Simulation summary

Ba3V2P4O18 (P-1, #2) was studied in PBE+U, where its formation energy from the elements equals -2.9 eV/atom.

Within MACE-MPA-0 (machine-learned potential), Fe3NiB2 (Fmm2) is found to have a formation energy from the elements of -0.3 eV/atom.

ordered Sn0.1Si0.4Ge0.5 (Imm2, #44) was studied in DFT (LDA) (remark: doubtful: it includes the strain energy of another functional's geometry), where its formation energy from the elements equals 0.1 eV/atom.

When MnI2 (P-3m1) is measured, the formation enthalpy is -59.3 kcal/mol (298 K). MnI2 (P4/mmm) was studied in DFT (LDA) (remark: not the ground state; doubtful: it includes the strain energy of another functional's geometry), where its formation energy from the elements equals 0.0 eV/atom.

Within DFT-PBE, Pb2SnTiO6 (P4mm, #99) (remark: doubtful: it includes the strain energy of another functional's geometry) is found to have a formation energy from the elements of -1.8 eV/atom.

Ta3Fe3S8 (R-3m, #166) was studied in DFT-PBE, where its formation energy from the elements equals -0.6 eV/atom.

HfWO5 (Pm, #6) was studied in DFT (r2SCAN), where its formation energy from the elements equals -2.9 eV/atom.

Within DFT-PBEsol, Cu2InScO4 (C2/m, #12) is found to have a formation energy from the elements of -1.8 eV/atom.

Within PET-OMAD-S (machine-learned potential), Sb3In2 (P-3m1) (remark: doubtful: it relaxed to a cell whose proportions differ from the given one's by over 8%) is found to have a formation energy from the elements of 0.1 eV/atom.

MnZn2O3 (Cm, #8) was studied in DFT (LDA), where its formation energy from the elements equals -1.6 eV/atom.

ordered Zr0.25Hf0.75Si (Pm, #6) was studied in DFT-PBE, where its formation energy from the elements equals -0.8 eV/atom.

In experiments on BP (F-43m), the formation enthalpy is -115 kJ/mol (give or take 0.024, from β-rhombohedral boron and white phosphorus, at 298 K, by fluorine combustion calorimetry). zinc-blende boron phosphide was studied in PET-OMAD-S (machine-learned potential), where its formation energy from the elements equals -0.4 eV/atom.

Fe5Co4Pt (P4/mmm) was studied in optB88-vdW (remark: doubtful: it includes the strain energy of another functional's geometry), where its formation energy from the elements equals -0.1 eV/atom.

Au2CuIn (P3m1) was studied in PW91 (remark: doubtful: it includes the strain energy of another functional's geometry), where its formation energy from the elements equals 0.1 eV/atom.

YZn3PAs2 (P-6m2, #187) was studied in DFT (LDA), where its formation energy from the elements equals -0.3 eV/atom.

Within DFT-PBE, zirconium diphosphide (ZrP2) (P6/mmm, #191) (remark: doubtful: it includes the strain energy of another functional's geometry) is found to have a formation energy from the elements of -0.4 eV/atom.

Within MS2, Co2NiSn6 (P-3m1, #164) (remark: doubtful: it includes the strain energy of another functional's geometry) is found to have a formation energy from the elements of -0.2 eV/atom.

Within PET-OMat-S (machine-learned potential), TiNb4Ru5 (P4/mmm) is found to have a formation energy from the elements of -0.3 eV/atom.

Within PET-MAD-S 1.6 (machine-learned potential), Ta2Nb3CN4 (I4/mmm, #139) is found to have a formation energy from the elements of -1.0 eV/atom.

Be3TlNiF9 (P-6c2, #188) was studied in PBE+U, where its formation energy from the elements equals -3.1 eV/atom.

DyBi2O4Br (P4/mmm, #123) was studied in DFT-PBE, where its formation energy from the elements equals -2.0 eV/atom.

Within DFT-PBEsol, Pb2HfTiO6 (Imm2, #44) is found to have a formation energy from the elements of -2.5 eV/atom.

InB3N4 (P3m1, #156) was studied in PET-MAD-S 1.6 (machine-learned potential), where its formation energy from the elements equals -0.4 eV/atom.

Ta2TiCN2 (Pm, #6) was studied in DFT (r2SCAN), where its formation energy from the elements equals -1.1 eV/atom.

TiMoN2 (P3m1) was studied in AM05 (remark: doubtful: it includes the strain energy of another functional's geometry), where its formation energy from the elements equals -1.3 eV/atom.

Within DFT-PBEsol, double perovskite Sr2CaWO6 (P2_1/c, #14) is found to have a formation energy from the elements of -2.9 eV/atom.

Within vdW-DF-cx, AuTlMn3O8 (Cm, #8) is found to have a formation energy from the elements of -1.4 eV/atom.

Within DFT-PBE, K2VPbAs2 (Ibam) is found to have a formation energy from the elements of -0.3 eV/atom.

Within BLYP, Pd3Nb2S8 (Pbam, #55) (remark: doubtful: it includes the strain energy of another functional's geometry) is found to have a formation energy from the elements of -0.6 eV/atom.

Within DFT-PBE, KLaHf2O6 (P4/mmm, #123) is found to have a formation energy from the elements of -3.3 eV/atom.

Ta2NbC3 (Amm2, #38) was studied in SevenNet-0 (machine-learned potential), where its formation energy from the elements equals -0.2 eV/atom.

When ZnS (sphalerite, F-43m) is measured, the formation enthalpy is -206 kJ/mol, or -1.068 eV/atom (298 K). rock-salt zinc sulphide was studied in MACE-MPA-0 (machine-learned potential), where its formation energy from the elements equals -0.5 eV/atom.